Calculated properties

LaLuAl2O6 (P-3m1) (at 9 GPa) was studied in r2SCAN, where its electron effective mass m* equals 0.41 m_e.

BaCaHf2O6 (Imm2) was studied in MACE-MPA-0 (machine-learned potential), where its volume per atom equals 14.0 A^3/atom.

Within PBEsol, tetragonal zinc silicate (No. 122) (-2% biaxial strain parallel to (001)) is found to have a strain-induced change in total energy of 2.869 meV per atom and a mean in-plane stress σ<sub>∥</sub> (positive = tensile) of -1.952 GPa.

Within PBEsol, orthorhombic iron(III) niobate (No. 63) is found to have a net spin moment of 0.80 μB/atom.

Within HSE06@PBE, AlB4N5 (Cm) (at 4 GPa) is found to have a calculated E<sub>g</sub> of 3.37 eV.

TiCo (Pm-3m) (+1.5% biaxial strain in the (001) plane, other dimensions held) was studied in PBEsol, where its N(E) within ~0.2 eV of E<sub>F</sub> equals 1.089 states/eV per atom, its average v<sub>F</sub> equals 3.109 10⁵ m/s, its spin polarization P close to the Fermi level equals 18.55 %, its maximum local spin moment equals 0.825 Bohr magnetons, its strain-induced change in total energy equals 5.709 meV per atom and its mean in-plane stress σ<sub>∥</sub> (positive = tensile) equals 5.676 GPa.

Within PBEsol, tetragonal Ca<sub>2</sub>ZnP<sub>2</sub> (No. 139) is found to have a volume per atom of 25.1 A^3/atom.

Within r2SCAN+rVV10, t-selenium (-0.75% strain applied along the [11-20] axis) (remark: doubtful: it relaxed to a cell whose proportions differ from the given one's by over 8%) is found to have a calculated E<sub>g</sub> of 1.03 eV. Experiment gives unstrained Se (P3121) a band gap of 1.8 eV (298 K).

Within PET-OMAD-S (machine-learned potential), Sn2GeSi (P3m1) (+1% uniaxial strain along [0001]) is found to have a strain-induced change in total energy of 0.709 meV per atom and a uniaxial stress (tension positive) of 0.806 GPa.

Within PBEsol, tetragonal KLaMn<sub>2</sub>O<sub>6</sub> (No. 123) (spin-unpolarized) is found to have a unit cell dimension a of 3.779 Å, a unit-cell parameter c of 7.396 Å, a mass per unit volume of 6.035 g/cm³ and a mean nearest-neighbor separation of 2.001 Å.

Within r2SCAN, orthorhombic TlGaSeTe (No. 69) (remark: doubtful: it includes the strain energy of another functional's geometry) is found to have a heat of formation of -0.54 eV per atom.

trigonal Mg<sub>3</sub>Zn<sub>3</sub>S<sub>5</sub>Se (No. 156) was studied in PET-MAD-S 1.6 (machine-learned potential), where its B<sub>0</sub> equals 63 GPa.

Within PET-MAD-S 1.6 (machine-learned potential), a sheet of AlI3 (+1% biaxial strain in its plane) is found to have a strain-induced change in total energy of 1.216 meV per atom and an average in-plane stress (tensile positive) of 0.357 N/m.

Ta5NbN3 (Cm) (+2% biaxial strain in the (001) plane, other dimensions held) was studied in LDA, where its N(E) within ~0.2 eV of E<sub>F</sub> equals 0.369 states/eV per atom, its strain-induced change in total energy equals 21.54 meV per atom and its mean in-plane stress σ<sub>∥</sub> (positive = tensile) equals 12.69 GPa.

TiTaAlC (P-3m1) (P-3m1 order with 0% unlike pairs) was studied in PBE, where its N(E) within ~0.4 eV of E<sub>F</sub> equals 0.328 states/eV per atom.

Within PBE, rhombohedral Zn<sub>2</sub>HfSnO<sub>6</sub> (No. 146) (+2% biaxial strain parallel to (0001)) is found to have a strain-induced change in total energy of 9.371 meV per atom and a mean in-plane stress σ<sub>∥</sub> (positive = tensile) of 6.278 GPa.

Within PBEsol, trigonal palladium ditelluride (No. 164) is found to have a ρλ along the c-axis of 13.57 10⁻¹⁶ Ω m².

trigonal RuCo<sub>2</sub>Si<sub>6</sub> (No. 164) was studied in r2SCAN, where its N(E) within ~0.2 eV of E<sub>F</sub> equals 0.319 states/eV per atom.

orthorhombic VTiO<sub>4</sub> (No. 65) (cell parameters taken from GeTiO<sub>4</sub>) was studied in HSE06, where its maximum local spin moment equals 0.791 Bohr magnetons.

Within MACE-MPA-0 (machine-learned potential), HfZrTi2O8 (I-4) (+0.5% biaxial strain in the (001) plane) is found to have a volume per atom of 11.1 A^3/atom.

Within LDA, α-PbO2-type tin dioxide (No. 60) is found to have a calculated E<sub>g</sub> of 0.80 eV. In the lab, SnO2 (Pbcn) shows a band gap of 3.74 eV (film, optical transmission).

hexagonal ordered In<sub>0.5</sub>Ga<sub>0.5</sub>S (No. 187) (at 0.5 GPa) was studied in PBE+D3(BJ), where its unit cell dimension a equals 3.718 Å, its unit-cell parameter c equals 15.71 Å, its mass per unit volume equals 4.392 g/cm³, its mean nearest-neighbor separation equals 2.437 Å, its shortest S–neighbor distance in the first coordination shell equals 2.377 Å and its longest S–X distance (X = first-shell neighbor) equals 2.497 Å.

cubic PtAu (No. 221) was studied in r2SCAN, where its N(E) within ~0.2 eV of E<sub>F</sub> equals 0.689 states/eV per atom, its average v<sub>F</sub> equals 5.001 10⁵ m/s and its E − E(CuPt-type) equals 95.85 meV per atom.

orthorhombic SnSi<sub>5</sub> (No. 44) was studied in LDA, where its lowest Γ-point phonon frequency excluding acoustic modes (imaginary reported as negative) equals 94.15 cm⁻¹.